Simulation summary

When the (100) surface of RuZn3 (I4/mmm) (9.3 Å film) is calculated with PBEsol, the surface formation energy is 1.94 J/m^2. We ran LDA on Ge substituting for P (4-fold site) in Ca2AgZn2P3 (P63/mmc) (1 in 18) and found that its calculated highest occupied to lowest unoccupied eigenvalue gap is 0.000 eV. We ran LDA on the (10$\bar{1}$0) face of trigonal Al$_4$GaFe$_7$ (P$\bar{3}$m1) (t$_{film}$ = 3.5 Å) (remark: doubtful: it includes the strain energy of another functional's geometry) and found that its surface formation energy is 2.79 J/m^2. We ran HSE06 on the point defect $\mathrm{Pb_{Al}}$ in chalcopyrite silver aluminum sulfide (I$\bar{4}$2d) (1 out of 8) (remark: doubtful: it includes the strain energy of another functional's geometry) and found that its ΔE$_{sub}$ is 3.39 eV. When the point defect $\mathrm{N_{B}}$ in trigonal ZnPt$_9$La$_3$B$_2$ (P$\bar{3}$m1) (1 out of 4) is calculated with r2SCAN+SOC, the DOS near E$_F$ (about ±0.4 eV) is 0.247 states/eV per atom. When TaNbMoP3 (Amm2) is calculated with OFR2 (remark: doubtful: it includes the strain energy of another functional's geometry), the enthalpy of formation is -0.89 eV/atom. When a slab model of the (0001) surface of MoV$_4$ (parent-cubic {111} orientation, thickness of about 9 Å, with replacement of the outermost vanadium by niobium) is calculated with HSEsol, the DOS near E$_F$ (about ±0.2 eV) is 1.093 states/eV per atom. When the point defect $\mathrm{W_{Mo}}$ in lanarkite-type dilead molybdate (x_W = 25%) is calculated with r²SCAN, the calculated largest gap near E$_F$ is 3.159 eV and the calculated highest occupied to lowest unoccupied eigenvalue gap is 3.159 eV. In experiments on undoped Pb2MoO5 (C2/m), the band gap is 4.25 eV (single crystal, optical absorption edge). When orthorhombic TlAlGaHf (F222) is calculated with r²SCAN, the DOS near E$_F$ (about ±0.4 eV) is 0.262 states/eV per atom and the ΔE$_{mix}$ vs. I4/mmm HfGaAl$_2$ and I4/mmm HfGaTl$_2$ is 23.04 meV/atom. When the point defect $\mathrm{As_{S}}$ (site 3 of 4) in monoclinic Ca$_2$GeS$_4$ (P2$_1$) (1 out of 16) is calculated with r²SCAN, the net spin magnetisation per cell is 1 μ_B and the maximum local spin moment is 0.392 μ_B. When a neutral Ag vacancy in Ca3PdAg2 (P4/mmm) (24-atom cell) is calculated with BEEF-vdW, the DOS near E$_F$ (about ±0.4 eV) is 0.578 states/eV per atom. When the point defect $\mathrm{Ti_{Nb}}$ (q = 0) in tetragonal GaMoNbTi (P4mm) (32-atom supercell, elemental reference states) is calculated with r2SCAN+SOC (remark: doubtful: it includes the strain energy of another functional's geometry), the formation energy E$_f$ is -0.31 eV. When the (10$\bar{1}$0) face of hexagonal Cu$_4$Ti$_3$Ge$_2$ (P$\bar{6}$2m) (t$_{film}$ = 21.2 Å) is calculated with HSE06, the E$_{vac}$ − E$_F$ is 3.62 eV. When the (110) face of orthorhombic AgPtLa$_2$Mg$_4$ (Amm2) (t$_{film}$ = 9.7 Å) is calculated with HSEsol, the calculated E$_g$ is 0.00 eV. When Al substituting for Sn in SiSn (Pmna) (1 in 16) is calculated with r²SCAN, the ΔE$_{sub}$ is -0.23 eV. When a slab model of the (100) surface of Ni$_2$Pt$_6$Nb (ca. 11 Å thick, in the ordered crystal's own setting, outermost Pt sites occupied by Ir) is calculated with optB88-vdW, the DOS near E$_F$ (about ±0.2 eV) is 1.114 states/eV per atom.